formula  symmetry  system  method  remark  result  experiment
Ca6ZrS8  Fm-3m, #225  -  optB88-vdW  -  volume 24 Å³ per atom  -
Ga2Al2As3Sb  C2, #5  -  DFT (PBEsol)  -  formation energy -0.3 eV per atom  -
InAl2P2As  I-4m2, #119  -  DFT (PBEsol)  -  lowest optical phonon at the zone centre (negative if imaginary) 77.97 cm⁻¹; mean electronic relative permittivity 9.534; mean lattice thermal conductivity at 300 K 25.38 W/(m K); lattice thermal conductivity across the c axis at 300 K 28.94 W/(m K); mean lattice thermal conductivity at 300 K with a single isotope of each element 25.44 W/(m K); long-wavelength refractive index (mean over directions) 3.088  -
AgCuIn  I4mm, #107  -3% (100) biaxial strain  DFT (r2SCAN)  -  lattice constant c 9.118 Å; density 9.444 g/cm³; mean distance to the nearest neighbour 2.745 Å; shortest distance from In to its first shell of neighbours 2.784 Å; longest distance from In to its first shell of neighbours 3.474 Å; strain normal to the (100) plane 6.024 %  -
CuScSe2  P4/mmm, #123  -  DFT (r2SCAN)  -  resistivity times mean free path, ρλ (in the basal plane) 22.09 10⁻¹⁶ Ω m²; resistivity times mean free path, ρλ (along c) 24.34 10⁻¹⁶ Ω m²  -
SiSTe  R-3m, #166  -  HSE06+D3(BJ)  -  lowest optical phonon at the zone centre (negative if imaginary) 30.63 cm⁻¹  -
WMo2S5Te  P3m1, #156  -  HSE06+D3(BJ)  doubtful: it includes the strain energy of another functional's geometry  formation energy -0.8 eV per atom  -
In4P2BiSb  P3m1  -  hybrid DFT (HSE06)  without LO-TO splitting  highest zone-center phonon 312 cm⁻¹  -
YAuS2  P2/m, #10  -  HISS  -  calculated band gap 2.2 eV  -
LiCaScF6  P3, #143  -  hybrid DFT (HSE06)  doubtful  electron effective mass 4.20 electron masses  -
CaSnPbTe3  Imm2, #44  -  PET-OMAD-S (machine-learned potential)  -  shear modulus (Hill average) 21.59 GPa; Young's modulus (Hill average) 54.78 GPa; Poisson's ratio (Hill average) 0.269; longitudinal speed of sound in a polycrystal 3.258 km/s; transverse speed of sound in a polycrystal 1.833 km/s; elastic Debye temperature 190.8 K  -
TiVPd8  P4/m, #83  -  MACE-MPA-0 (machine-learned potential)  -  bulk modulus 165 GPa  -
SrAu2Te2  I4/mmm  -  vdW-DF3-opt2  -  volume 27 Å³ per atom  -
Hg4S3Se  Pmn21, #31  -  Stillinger-Weber (force field)  -  shear modulus (Hill average) 22.73 GPa; Young's modulus (Hill average) 60.96 GPa; Poisson's ratio (Hill average) 0.341; longitudinal speed of sound in a polycrystal 3.462 km/s; transverse speed of sound in a polycrystal 1.702 km/s; elastic Debye temperature 192.4 K  -
In3AlSb4  Amm2  -  revPBE0  -  calculated smallest direct gap 1.364 eV  -
CsPbO6I  P312, #149  P = 5 GPa  WC  -  calculated smallest direct gap 1.994 eV  -
emplectite CuBiS2  -  -  DFT (r2SCAN)  -  volume 22 Å³ per atom  volume = 21.85 Å³/atom (diffraction)
Cs3At2IBr3Cl3  Cm, #8  -  DFT (r2SCAN)  -  volume 40 Å³ per atom  -
MgScAu2  Fm-3m  -  DFT (PBEsol)  -  volume 18 Å³ per atom  -
CsK3H4  I4/mmm, #139  +0.8% (001) biaxial strain  DFT-LDA  -  volume 23 Å³ per atom  -
ZrGa2  P6/mmm  -  BEEF-vdW  -  volume 18 Å³ per atom  ZrGa2 (Cmmm): volume = 17.69 Å³/atom (diffraction)
LaTi2Mn3  P4/mmm, #123  -  DFT (r2SCAN)  doubtful  lowest optical phonon at the zone centre (negative if imaginary) 62.17 cm⁻¹  -
NbSiP  P4/nmm, #129  -  DFT (r2SCAN)  -  lattice constant a 3.428 Å; lattice constant c 7.755 Å; density 5.537 g/cm³; mean distance to the nearest neighbour 2.553 Å; shortest distance from P to its first shell of neighbours 2.617 Å; longest distance from P to its first shell of neighbours 2.953 Å  -
W2AlSi3  P4mm  -  SCAN  -  volume 14 Å³ per atom  -
TiVMo2O6  R3, #146  +3.6% (0001) biaxial strain  DFT (r2SCAN)  doubtful: the cells may be in different spin or electronic states, so their differences needn't come from the stated change  density of states within about 0.2 eV of the Fermi level 0.429 states/eV per atom; largest spin moment on one atom 1.506 μB; energy relative to the unstrained cell 54.91 meV/atom; mean in-plane stress, positive in tension 3.637 GPa  -
MgGaAlSe2STe  P1, #1  -  LAK  -  volume 27 Å³ per atom  -
Zr2N2Se  C2/m, #12  -  PET-OMat-S (machine-learned potential)  -  volume 15 Å³ per atom  -
AgBO2  C2/m  -  r2SCAN+rVV10  -  formation energy -1.6 eV per atom  -
Ba2TlSbO6  I4/m, #87  P = 4 GPa  PET-OMAD-S (machine-learned potential)  -  volume 14 Å³ per atom  -
AlNiCu  Imma, #74  -  PET-OMat-S (machine-learned potential)  -  lowest optical phonon at the zone centre (negative if imaginary) -80.40 cm⁻¹  -
V3Al  P4/mmm, #123  -  PET-OMat-S (machine-learned potential)  -  volume 14 Å³ per atom  -
GaTaO4  I41md, #109  -  DFT (PBEsol)  without LO-TO splitting  highest zone-center phonon 850 cm⁻¹  -